First-principles data

Within DFT-LDA, LiPdGa$_2$ [Fm$\bar{3}$m] (at p = 10 GPa) is found to have a volume of 13 Å3/atom. Measurements on LiPdGa2 (Fm-3m) at ambient pressure find a volume of 13.87 Å³/atom (diffraction).
Within DFT-LDA, NiSc [Pm$\bar{3}$m] (+1.5% equibiaxial strain in (001)) is found to have a volume of 15 Å3/atom. Experiment gives unstrained NiSc (Pm-3m) a volume of 15.94 Å³/atom (diffraction).
Within GGA-PBE, PbPt$_3$S$_4$ [Pmmm] is found to have a volume of 22 Å3/atom.
Within PET-OMat-S (machine-learned potential), GeYSbSe$_4$ [I$\bar{4}$m2] is found to have a volume of 27 Å3/atom.